First-principles data

Crystal & Space group & Case & Functional & Result & experiment \\
\hline
TaTiC & P3m1 & - & GGA-PBEsol & near-Fermi-level density of states (DOS, window half-width ≈ 0.2 eV) 0.965 states/eV per atom; avg. Fermi velocity v_F 2.715 10⁵ m/s; isotropically averaged Drude plasma energy 4.366 eV; basal-plane Drude plasma energy ħω_p 4.342 eV; unscreened plasma frequency along c 4.413 eV; mean ρ_0 × λ over crystal directions 8.059 10⁻¹⁶ Ω m² & - \\
Al2BGaN4 & I-42m, no. 121 & - & GGA-PBEsol & hole effective mass (harmonic mean over directions) 0.600 m_e & - \\
O8P2ScY & I-4m2, no. 119 & - & GGA-PBE & E_form -2.90 eV/atom & - \\
B2GaN2P & I-4m2, no. 119 & (001)-plane biaxial strain: +3.6% & LDA & cell volume per atom 9.8 A^3/atom & - \\
AgBr4Li3 & Pm-3m, no. 221 & - & GGA-PBEsol & cell volume per atom 21.2 A^3/atom & - \\
NbRu3Ti2 & P4/mmm, no. 123 & - & GGA-PBEsol & E_form -0.57 eV/atom & - \\
Ag2InAu & P4/mmm & - & LDA & near-Fermi-level density of states (DOS, window half-width ≈ 0.2 eV) 0.274 states/eV per atom; avg. Fermi velocity v_F 12.23 10⁵ m/s & - \\
zinc-blende BeS & - & - & GW (G0W0 from PBEsol) & computed minimum direct band gap 7.184 eV & - \\
GeMoTi & R3m, no. 160 & - & GGA-PBEsol & near-Fermi-level density of states (DOS, window half-width ≈ 0.2 eV) 0.888 states/eV per atom; avg. Fermi velocity v_F 1.841 10⁵ m/s; isotropically averaged Drude plasma energy 2.219 eV; basal-plane Drude plasma energy ħω_p 2.370 eV; unscreened plasma frequency along c 1.882 eV; mean ρ_0 × λ over crystal directions 21.77 10⁻¹⁶ Ω m² & - \\
hexagonal La2O2S & - & +4.5% equibiaxial strain in (0001), other strain components zero & LDA & computed minimum direct band gap 3.230 eV & - \\
ordered Hf0.5Ti0.5N & P4/nmm, no. 129 & (2,2) superlattice & GGA-PBEsol & intrinsic resistivity at 300 K 25.4 uOhm cm & - \\
zinc-blende SZn & - & - & PET-OMAD-S (machine-learned potential) & arithmetic mean of the Voigt and Reuss shear moduli 33.25 GPa; VRH Young's modulus 87.01 GPa; C11 102.4 GPa; C12 62.40 GPa; C44 46.74 GPa; polycrystalline Poisson's ratio ν (Hill average) 0.308 & shear modulus 31.5 GPa (295 K, Voigt-Reuss-Hill average of measured elastic constants), Young's modulus 74.5 GPa (zinc blende), C11 104 GPa (cubic, single crystal), C12 64.6 GPa (cubic), C44 46.13 GPa (single crystal, 300 K), Poisson's ratio 0.32 (polycrystal, 293 K, multispectral grade) \\
rock-salt SrO & Fm-3m & -1% biaxial strain in the (001) plane & PET-OMat-S (machine-learned potential) & cell volume per atom 17.4 A^3/atom & unstrained SrO (Fm-3m): volume 17.01 Å³/atom (diffraction) \\
PW & I41md, no. 109 & - & GGA-PBEsol & ρ_calc 12.47 g/cc; mean nearest-neighbour (NN) spacing 2.448 Å; length of lattice vector a 3.211 Å; lattice parameter c 11.10 Å; mean bond length between the W site and its 6 nearest neighbours 2.451 Å & PW (MnP-type, Pnma): density 12.3 g/cm³ \\
CLi2N2 & I4/mmm, no. 139 & (001)-plane biaxial strain: -1.5% & GGA-PBEsol & bulk elastic modulus 56 GPa & - \\
GePdSi & I-4m2, no. 119 & - & PET-OMat-S (machine-learned potential) & E_form 0.02 eV/atom & - \\